DFT results

Q: What does r²SCAN give for Mg2HfB6 (P6/mmm)?
A: The r2SCAN logarithmically averaged phonon energy ħω_log is 52.3 meV, the clean-limit London penetration depth (r2SCAN) is 46 nm, the r2SCAN superconducting coherence length in the clean limit is 511 nm, the spread of SC gap Δ(k) over the FS, r2SCAN is 472 % and the electron–phonon coupling constant times mean square phonon energy in r2SCAN is 1603 meV².

Task: estimate the r²SCAN result for SiO$_{2}$ (Fddd, No. 70).
Answer: enthalpy of formation -3.01 eV/atom
In experiments on SiO2 (alpha quartz, P3121), the formation enthalpy is -910.94 kJ/mol, or -3.1471 eV/atom.

Task: estimate the r²SCAN result for Ti$_{2}$AlC (R$\bar{3}$m, No. 166).
Answer: rigidity modulus 105 GPa and E 253 GPa
As measured, Ti2AlC (MAX phase, hexagonal, P63/mmc) has a Young's modulus of 278 GPa. As measured, Ti2AlC (P63/mmc) has a shear modulus of 118.8 GPa (300 K, resonant ultrasound spectroscopy).

Q: What does r2SCAN+U give for MoO$_{2}$F (I4/m, No. 87)?
A: The rigidity modulus is 43 GPa and the E is 103 GPa.

Q: What does r²SCAN give for Cs2SmReN4 (P21/m)?
A: The κ$_{L}$ along the highest-κ direction at 300 K (r2SCAN, BTE) is 1.65 W m⁻¹ K⁻¹.

Task: estimate the r²SCAN result for La4Ta4W5O27 (P-3c1).
Answer: D$_{calc}$ 8.07 g/cm^3, formation energy ΔE$_{cp}$ relative to the most competing phases 100 meV atom⁻¹, cohesive energy (E$_{coh}$) 6.99 eV/atom and density of states at the Fermi level 0.27 per eV per atom

Q: What does r²SCAN give for MnFeNi$_{6}$ (I4/mmm, No. 139)?
A: The maximum local magnetic moment is 3.53 μ_B, the saturation magnetisation μ_0M_s is 1.44 T, the magnitude of the spin polarization at the Fermi level is 30 % and the energy of the lowest non-ferromagnetic order relative to the ferromagnetic state is 66 meV per magnetic atom.

Task: estimate the r2SCAN+rVV10, for the best-conducting or the mean polarisation result for NaLiY$_{3}$Te$_{2}$Se$_{3}$ (R3m, No. 160).
Answer: interband onset energy (interband ε₂ = 1, best-conducting or average polarisation) 0.99 eV and first plasmon energy E$_{p}$ (best-conducting or mean polarisation) 0.99 eV

Q: What does HSE06, with r2SCAN's spin-orbit correction give for Ca$_{2}$CdO$_{2}$Cl$_{2}$ (C2/m, No. 12)?
A: The calculated photodiode band gap is 4.86 eV.

Task: estimate the phonons alone in r2SCAN, at 300 K result for RbCo2As2 (I4/mmm).
Answer: mean free path of conduction electrons at 300 K with the r2SCAN meta-GGA 11.2 nm

Q: What does r²SCAN give for ordered Hf$_{0.5}$Zr$_{0.5}$As (R$\bar{3}$m, No. 166)?
A: The B$_{0}$ is 129 GPa.

Q: What does HSE06 give for MgSi5C5 (P3m1)?
A: The hole Fermi surface complexity factor (HSE06) is 5.4, the m$_{h}$* in the lightest direction (HSE06) is 0.21 m_0, the HSE06 hole effective mass along the heaviest direction is 3.04 m_0, the min[E$_{VB1}$(k) − E$_{VB2}$(k)] for the top two valence bands near the VBM (HSE06) is 0.78 eV, the assured N$_{v}$*K* for holes (HSE06) is 5.4 and the assured hole density-of-states effective mass (HSE06) is 1.69 m_0.

Task: estimate the r²SCAN result for K$_{2}$HgGeTe$_{4}$ (I$\bar{4}$2m, No. 121).
Answer: average volume per atom 34.0 Å^3/atom

Task: estimate the r²SCAN result for CuIn8O8 (Fm-3m).
Answer: enthalpy of formation -1.39 eV/atom

Task: estimate the r2SCAN+rVV10 result for NiSeS (F$\bar{4}$3m, No. 216).
Answer: orientationally averaged coefficient of linear thermal expansion α$_{L}$ at 300 K from fully quasiharmonic r²SCAN calculations 4.5 ×10⁻⁶ K⁻¹ and degree of cancellation of the positive thermal expansivity contribution by negative-γ phonon modes at T = 300 K (r2SCAN with dispersion correction) 3 %

Q: What does Meep, on r2SCAN with the gap of HSE06 give for YAG (Y3Al5O12) (Ia-3d)?
A: The WGP extinction ratio at 193 nm is 0.0 dB and the wire grid polarizer transmission (193 nm) is 96 %.